crystal & symmetry & case & method & volume [A^3/atom] & measured \\
\hline
AgZrGe$_2$ & #129 & - & HSE & 18.0 & - \\
AlSc$_2$Mg & #225 & - & GGA-PBEsol & 20.2 & - \\
IrGe & Pnma & - & r²SCAN & 15.7 & volume = 15.37 Å³/atom (diffraction) \\
cubic titanium disulfide & - & -1.5% biaxial strain in the (110) plane & GGA-PBEsol & 18.2 & unstrained TiS2 (C2/m): volume = 39.12 Å³/atom (diffraction) \\
Ca$_2$LiNTe & #123 & - & PET-MAD-S 1.6+D3(BJ) (machine-learned potential) & 19.8 & - \\
CsH$_2$I & #59 & +1.6% biaxial strain in the (001) plane & WC & 30.5 & - \\
CsCl-type InPd & - & - & GGA-PBEsol & 17.1 & - \\
MnBaGe & #129 & at 3 GPa & GGA-PBEsol & 21.8 & MnBaGe (P4/nmm) at ambient pressure: volume = 26.93 Å³/atom (diffraction) \\